DFT results

Measurements on CdGa2O4 (Fd-3m) find a band gap of 3.5 eV (powder, diffuse reflectance). According to HSE06@PBE, spinel CdGa2O4 (space group Fd-3m) has a calculated smallest direct gap of 3.301 eV. According to PBEsol, an isolated sheet of ordered Hf$_{0.5}$Zr$_{0.5}$Se$_{3}$ (biaxial in-plane strain ε = +2%) has a calculated smallest direct gap of 0.722 eV. At the HSE06@PBE level, SiAs2O7 (space group P63/m) shows a calculated smallest direct gap of 5.116 eV. According to HSE06, ordered CaZr$_{0.5}$Ti$_{0.5}$O$_{3}$ (space group P4/mmm, tetragonal) has a calculated smallest direct gap of 3.603 eV. At the HSEsol level, ordered Ga$_{0.75}$Al$_{0.25}$P (space group R3m, rhombohedral) shows a calculated smallest direct gap of 2.586 eV. In experiments on CaMnO3 (Pnma), the optical gap is 1.55 eV (at room temperature, from the onset of optical conductivity). According to PBE, calcium manganate (space group I4/mcm, tetragonal) has a calculated smallest direct gap of 0.665 eV. According to PBE0, rubidium tin bromide (space group Pm$\bar{3}$m, cubic) ((111) plane strained biaxially by -0.5%) has a calculated smallest direct gap of 2.111 eV. According to PBEsol+D3(BJ), In3GaSe2S2 (space group P3m1) (-4.5% biaxial strain in the (0001) plane) has a calculated smallest direct gap of 1.015 eV. Measurements on TiO2 (I41/amd) find a smallest direct gap of 3.5 eV (anatase). According to GFN1-xTB (tight binding), anatase titania (space group I4$_{1}$/amd, tetragonal) has a calculated smallest direct gap of 1.776 eV. When GeS (Pnma) is measured, the smallest direct gap is 1.7 eV (single crystal, 20 K, photoreflectance). According to PBE0, rock-salt GeS (space group Fm-3m) (remark: doubtful: the step to a band edge, which was taken from another method's bands, may not hold here) has a calculated smallest direct gap of 0.445 eV. At the mBJ level, magnesium plumbide (space group Fm$\bar{3}$m, cubic) (under 4 GPa) shows a calculated smallest direct gap of 1.038 eV. Experimentally, unstrained CaF2 (Fm-3m) has a smallest direct gap of 12.1 eV (far-UV reflectance). At the GW (G₀W₀@PBE) level, CaF2 (space group Fm-3m) (+3% uniaxial strain along [001], other dimensions held) shows a calculated smallest direct gap of 10.74 eV.